formula; space group; system; theory; result; experiment
titanium tungsten oxide TiWO5; No. 38; -3.6% biaxial strain in the (001) plane; GGA-PBEsol; "lattice constant a 3.625 Å; lattice constant b 3.664 Å; lattice constant c 13.12 Å; density 5.941 g/cm³; mean distance to the nearest neighbour 1.836 Å; shortest distance from O to its first shell of neighbours 1.776 Å"; -
Ga4N2PAs; No. 121; -; r²SCAN; "lattice constant a 5.049 Å; lattice constant c 10.03 Å; density 5.362 g/cm³; mean distance to the nearest neighbour 2.123 Å; shortest distance from N to its first shell of neighbours 2.057 Å; longest distance from N to its first shell of neighbours 2.057 Å"; -
Gd2InSbO7; No. 74; -; PBE+U; "lattice constant a 7.416 Å; lattice constant b 7.604 Å; lattice constant c 10.61 Å"; -
manganese zinc gallium oxide Mn2Zn2Ga2O7; No. 194; -; PBE+U; "lattice constant a 3.292 Å; lattice constant c 33.94 Å"; -
Sr2PbSnO6; P4/mmm; -; r²SCAN; "lattice constant a 4.150 Å; lattice constant c 8.316 Å; density 6.924 g/cm³; mean distance to the nearest neighbour 2.219 Å"; -
double perovskite Ba2CoWO6; -; -; PBE+U; lattice constant a 8.208 Å; a = 8.106 Å (cubic double perovskite, rock-salt ordered, 300 K, neutron powder diffraction)
BaAl2HfO6; P4/mmm; at 5 GPa; GGA-PBEsol; "lattice constant a 3.703 Å; lattice constant c 7.370 Å; density 7.653 g/cm³; mean distance to the nearest neighbour 1.977 Å; shortest distance from Ba to its first shell of neighbours 2.619 Å; longest distance from Ba to its first shell of neighbours 2.816 Å"; -
CoRhAs; P-62m; -; GGA-PBEsol; "lattice constant a 6.284 Å; lattice constant c 3.519 Å; density 9.801 g/cm³; mean distance to the nearest neighbour 2.391 Å; shortest distance from As to its first shell of neighbours 2.337 Å; longest distance from As to its first shell of neighbours 2.615 Å"; -
magnesium hafnium oxide MgHf2O5; No. 63; -; GGA-PBEsol; "lattice constant a 3.935 Å; lattice constant b 10.26 Å; lattice constant c 10.36 Å; density 7.329 g/cm³; mean distance to the nearest neighbour 2.008 Å; shortest distance from Mg to its first shell of neighbours 1.997 Å"; -
lanthanum scandium nitride La3Sc2N5; No. 12; at 3 GPa; GGA-PBEsol; "lattice constant a 11.72 Å; lattice constant b 3.441 Å; lattice constant c 8.539 Å; density 6.397 g/cm³; mean distance to the nearest neighbour 2.330 Å; shortest distance from Sc to its first shell of neighbours 2.214 Å"; -
intermetallic Gd4ScRu24; No. 217; -; PBE+U; lattice constant a 9.721 Å; -
TiO2 (titanium dioxide); No. 154; -; GGA-PBE; "lattice constant a 5.756 Å; lattice constant c 6.324 Å; density 2.192 g/cm³; mean distance to the nearest neighbour 1.822 Å"; TiO2 (rutile, P42/mnm): density 4.17 g/cm³ (given as specific gravity)
intermetallic Ru5Ni3; No. 229; -; GGA-PBEsol; "lattice constant a 5.843 Å; density 11.34 g/cm³; mean distance to the nearest neighbour 2.530 Å"; -
W2MoO9; Cmmm; +2.4% biaxial strain in the (001) plane; GGA-PBE; "lattice constant a 7.639 Å; lattice constant b 13.20 Å; lattice constant c 3.819 Å; density 5.241 g/cm³; mean distance to the nearest neighbour 1.931 Å; shortest distance from O to its first shell of neighbours 1.909 Å"; -
antiperovskite MgCCo3; -; spins ferromagnetic; GGA-PBE; "lattice constant a 3.771 Å; density 6.597 g/cm³; mean distance to the nearest neighbour 2.042 Å"; MgCCo3 (Pm-3m): a = 3.802 Å (powder X-ray diffraction)
Ba5In4S7Te4; No. 44; -; GGA-PBEsol; "lattice constant a 4.358 Å; lattice constant b 38.70 Å; lattice constant c 7.293 Å; density 5.078 g/cm³; mean distance to the nearest neighbour 2.698 Å; shortest distance from In to its first shell of neighbours 2.432 Å"; a = 4.376, b = 39.11, c = 7.345 Å (293 K, diffraction, on the paper's own axes)
LiF2H; No. 166; +2% biaxial strain in the (0001) plane; GGA-PBE; "lattice constant a 3.091 Å; lattice constant c 13.18 Å; density 2.098 g/cm³; mean distance to the nearest neighbour 1.379 Å; shortest distance from Li to its first shell of neighbours 2.070 Å; longest distance from Li to its first shell of neighbours 2.070 Å"; "unstrained LiF2H (CsCl2I type, R-3m): a = 3.003, c = 13.186 Å; unstrained LiF2H (R-3m): density 2.22 g/cm³"
ordered GaP0.6As0.4; No. 160; -0.75% biaxial strain in the (0001) plane; GGA-PBE; "lattice constant a 3.931 Å; lattice constant c 48.66 Å; density 4.525 g/cm³; mean distance to the nearest neighbour 2.402 Å; shortest distance from Ga to its first shell of neighbours 2.382 Å; longest distance from Ga to its first shell of neighbours 2.482 Å"; -
Ruddlesden-Popper strontium orthostannate; No. 139; -; r²SCAN; "lattice constant a 4.063 Å; lattice constant c 12.66 Å; density 5.690 g/cm³; mean distance to the nearest neighbour 2.150 Å; shortest distance from Sn to its first shell of neighbours 2.031 Å; longest distance from Sn to its first shell of neighbours 2.066 Å"; a = 4.053, c = 12.6 Å (powder XRD)
ordered MoSe0.25S1.75; No. 8; +2.25% biaxial strain in the (001) plane; PBE+D3(BJ); "lattice constant a 25.51 Å; lattice constant b 3.235 Å; lattice constant c 5.445 Å; density 5.221 g/cm³; mean distance to the nearest neighbour 2.404 Å; shortest distance from Se to its first shell of neighbours 2.520 Å"; -
iron cobalt silicide Fe8Co3Si5; No. 221; -; GGA-PBE; lattice constant a 5.558 Å; -
Mg2VP2O9; I4cm; -; PBE+U; "lattice constant a 9.021 Å; lattice constant c 9.182 Å"; -
manganese iridium mercury germanide Mn2Ir4HgGe; No. 166; -3% biaxial strain in the (0001) plane; GGA-PBE; "lattice constant a 4.247 Å; lattice constant c 22.40 Å; density 16.40 g/cm³; mean distance to the nearest neighbour 2.563 Å; shortest distance from Mn to its first shell of neighbours 2.526 Å; longest distance from Mn to its first shell of neighbours 3.109 Å"; -
indium gallium aluminum nitride InGa4AlN6; No. 156; -; GGA-PBEsol; "lattice constant a 3.223 Å; lattice constant c 15.82 Å; density 5.887 g/cm³; mean distance to the nearest neighbour 1.948 Å"; -
ordered Zr0.4Ti0.6N; No. 139; +0.75% biaxial strain in the (001) plane; GGA-PBEsol; "lattice constant a 3.115 Å; lattice constant c 21.76 Å; density 6.232 g/cm³; mean distance to the nearest neighbour 2.134 Å; shortest distance from Zr to its first shell of neighbours 2.202 Å; longest distance from Zr to its first shell of neighbours 2.217 Å"; -
ordered In0.75Ga0.25N; No. 156; -; GGA-PBEsol; "lattice constant a 3.448 Å; lattice constant c 22.48 Å; density 6.747 g/cm³; mean distance to the nearest neighbour 2.072 Å; shortest distance from Ga to its first shell of neighbours 1.928 Å; longest distance from Ga to its first shell of neighbours 2.066 Å"; -
cobalt platinum germanide Co4PtGe; No. 187; -; r²SCAN; "lattice constant a 4.113 Å; lattice constant c 5.089 Å; density 11.22 g/cm³; mean distance to the nearest neighbour 2.425 Å"; -
gold indium antimonide Au4In7Sb; No. 38; -1.5% uniaxial strain along [010]; GGA-PBEsol; "lattice constant a 4.667 Å; lattice constant b 9.185 Å; lattice constant c 13.18 Å; density 10.07 g/cm³; mean distance to the nearest neighbour 2.816 Å; shortest distance from Sb to its first shell of neighbours 2.837 Å"; -
Cs2PbSnBr5Cl; No. 38; -; GGA-PBEsol; "lattice constant a 5.841 Å; lattice constant b 11.65 Å; lattice constant c 11.37 Å; density 4.409 g/cm³; mean distance to the nearest neighbour 3.064 Å"; -
titanium cobalt nickel silicide TiCoNiSi6; No. 156; +2% uniaxial strain along [11-20]; GGA-PBE; "lattice constant a 3.683 Å; lattice constant c 10.83 Å; density 4.298 g/cm³; mean distance to the nearest neighbour 2.335 Å; shortest distance from Ti to its first shell of neighbours 2.611 Å; longest distance from Ti to its first shell of neighbours 2.842 Å"; -
lanthanum palladium antimonide LaPd2Sb2; No. 129; -; r²SCAN; "lattice constant a 4.696 Å; lattice constant c 10.42 Å; density 8.606 g/cm³; mean distance to the nearest neighbour 2.804 Å; shortest distance from Sb to its first shell of neighbours 2.605 Å; longest distance from Sb to its first shell of neighbours 2.694 Å"; a = 4.568, c = 10.266 Å (CaBe2Ge2 type, polycrystal, x-ray diffraction)
InAl5As6; Pmm2; -; GGA-PBEsol; "lattice constant a 4.060 Å; lattice constant b 12.19 Å; lattice constant c 5.728 Å; density 4.095 g/cm³; mean distance to the nearest neighbour 2.467 Å"; -